{"compound": "tetragonal AgInSe2", "method": "DFT (PBE)", "mean atomic volume [Å3/atom]": 28.9, "lab value": "volume = 27.27 Å³/atom (diffraction)"}
{"compound": "Sr5Cu2F12", "space_group": "I4/mmm", "method": "hybrid DFT (HSE06)", "calculated smallest direct band-gap energy Eg,dir [eV]": 3.58}
{"compound": "Mn4NCl5", "space_group": "C2/m", "method": "r²SCAN+U+rVV10", "net magnetic moment μ [μ_B/atom]": 0.00}
{"compound": "SiH3Br", "space_group": "Cmc21", "method": "hybrid DFT (HSE06)", "calculated smallest direct band-gap energy Eg,dir [eV]": 6.07}
{"compound": "rubidium thallium indium fluoride (RbTl2InF6)", "space_group": "R-3", "method": "hybrid DFT (HSE06)", "calculated energy gap [eV]": 5.58}
{"compound": "Mn4NBr5", "space_group": "C2/m", "method": "r²SCAN+U+rVV10", "site magnetic moment (max.) [μB]": 4.30, "net magnetization [T]": 0.00, "ferromagnetic stabilization energy relative to the lowest competing magnetic order [meV per magnetic atom]": -127}
{"compound": "Na2BaSnS4", "space_group": "I-42d", "method": "r²SCAN+rVV10", "calculated density [g/cm^3]": 3.54, "formation energy ΔEcp relative to the most competing phases [meV per atom]": -16, "cohesive energy [eV per atom]": 3.95, "lab value": "density = 3.498 g/cm³ (tetragonal, single crystal, calculated from X-ray cell)"}
{"compound": "intermetallic Pt3Cu3Al2", "space_group": "Pn-3m", "method": "DFT (PBE)", "calculated density [g/cm^3]": 12.43, "formation energy ΔEcp relative to the most competing phases [meV per atom]": 64, "cohesive energy [eV per atom]": 4.80, "electronic DOS g(EF) [per eV per atom]": 0.31}
{"compound": "Li2FeSiO4", "space_group": "P21/m", "method": "r²SCAN+U", "calculated energy gap [eV]": 3.51}
{"compound": "copper fluoride (CuF3)", "space_group": "P6322", "method": "DFT (PBE)", "mean atomic volume [Å3/atom]": 11.2}
{"compound": "Ba2ClF3", "space_group": "P4/nmm", "method": "DFT (r2SCAN)", "net magnetic moment μ [μ_B/atom]": 0.00}
{"compound": "TlVCl3", "space_group": "Pm-3m", "method": "r²SCAN+U", "calculated density [g/cm^3]": 4.87, "formation energy ΔEcp relative to the most competing phases [meV per atom]": 32}